DFT results

K2NaLaF6 (I4/m), -0.75% biaxial strain in the (001) plane / DFT-r2SCAN / electron band mass: 0.57 m₀
Cu2STe (R3m) / MS1 / DOS within ~0.4 eV of E_F: 0.720 states/eV per atom
Hf2Zr2Se7Te (Pm) / rev-vdW-DF2 / V/N: 25.7 Å³/atom
SC16 gallium(III) arsenide, +2.4% biaxial strain in the (001) plane / r2SCANh / V/N: 21.7 Å³/atom; vs measured: unstrained GaAs (F-43m): volume = 22.59 Å³/atom (diffraction)
MnNiZn6 (Fm-3m) / MACE-MPA-0 (machine-learned potential) (remark: not the ground state) / Hill shear modulus: 42.49 GPa / Young's modulus (Voigt–Reuss–Hill average): 111.7 GPa / C11: 131.2 GPa / C12: 84.73 GPa / C44: 63.56 GPa / Hill-averaged Poisson ratio: 0.314
Mn2Al3Ga3 (C222), +2.4% biaxial strain in the (001) plane / DFT-PBEsol / V/N: 14.2 Å³/atom
HfSe3 (P21/m), -2% biaxial strain in the (001) plane / DFT-r2SCAN / theoretical lowest direct bandgap: 0.562 eV
Ni2AuZn (P4/mmm), at 2.5 GPa / DFT-r2SCAN / V/N: 12.7 Å³/atom
GaBNAs (Cmm2) / rVV10 / length of lattice vector a: 3.340 Å / lattice parameter b: 7.570 Å / lattice constant c: 5.741 Å / volumetric mass density: 3.877 g/cm3 / average nearest-neighbor distance: 1.687 Å
AgCd2AlSe4 (P1), P1 order with 50% unlike pairs / DFT-PBEsol / V/N: 26.1 Å³/atom
Fe8Pt6CoPd (P-1), at 5 GPa / DFT-PBEsol / net magnetization: 1.62 μB per atom
YPd4Cu2Si (R-3m) / DFT-PBEsol / ΔH_f: -0.55 eV per atom